Within r²SCAN+D3(BJ), C6H4ClNO2 (space group P1) (at 2 gigapascals) is found to have a lattice constant a of 3.463 Å, a lattice constant b of 6.657 Å, a lattice constant c of 6.779 Å, a density of 1.915 g/cm³, a mean distance to the nearest neighbour of 1.205 Å and a shortest distance from N to its first shell of neighbours of 1.327 Å. Experiment gives C6H4ClNO2 (P1) a = 3.678, b = 6.937, c = 7.037 Å (single crystal, 90 K, single-crystal X-ray diffraction, on the paper's own axes).
Within GGA-PBEsol, YAgF4 (space group P4/mmm) is found to have a bulk modulus of 88 GPa.
Within GGA-PBEsol, ordered Ge0.8Si0.2 (space group R3m) is found to have an energy of formation of 0.01 eV per atom.
CdIn2SiAs3P (space group Cm) was studied in r²SCAN, where its theoretical band gap equals 0.85 eV.
LuHOSe (space group P21/m) was studied in GGA-PBEsol (remark: without LO-TO splitting), where its top optical phonon equals 3432 cm⁻¹.
InGa3P3Bi (space group R3m) was studied in r²SCAN, where its density of states within about 0.2 eV of the Fermi level equals 0.307 states/eV per atom.
Ra2SrCaBr8 (space group C2/m) (+3% uniaxial strain along [010], other dimensions held) was studied in r²SCAN, where its lowest optical phonon at the zone centre (negative if imaginary) equals -53.38 cm⁻¹, its mean electronic relative permittivity equals 3.060 and its long-wavelength refractive index (mean over directions) equals 1.749.
InGaAlN3 (space group P3m1) (-1% uniaxial strain along [0001]) was studied in r²SCANh, where its theoretical band gap equals 1.94 eV.
AgCu2Sn2 (space group P-6m2) (in the unit cell of PdCu2Sn2) was studied in LDA, where its density of states within about 0.2 eV of the Fermi level equals 0.367 states/eV per atom.
Within GFN1-xTB (tight binding), α-Sn (space group Fd-3m) (-2% uniaxial strain along [110]) is found to have an energy relative to the unstrained cell of 2.392 meV/atom and a uniaxial stress, positive in tension of -1.142 GPa.
CuAs3O8 (space group C2/m) was studied in LDA (remark: doubtful: it includes the strain energy of another functional's geometry), where its energy of formation equals -1.18 eV per atom.
YInV2O8 (space group I-4) was studied in r²SCAN (remark: without LO-TO splitting), where its top optical phonon equals 837 cm⁻¹.
Within r²SCAN, Ba3B2Sn3O12 (space group P-62m) (on the lattice of Ba3B2Ti3O12) is found to have a mean distance to the nearest neighbour of 1.811 Å and a mean distance from the Sn site to its 6 nearest neighbours of 2.014 Å.
V2NbMo (space group P4/mmm) (in the unit cell of V2NbFe) was studied in GGA-PBEsol, where its theoretical band gap equals 0.00 eV.
Within r²SCAN, NaLuRuH6 (space group F-43m) is found to have an energy of formation of -0.57 eV per atom.
Within GGA-PBEsol, KTlS3 (space group Cmc21) (+1.12% shear strain between [001] and [010]) is found to have an energy relative to the unstrained cell of 0.088 meV/atom and a shear stress of 0.100 GPa.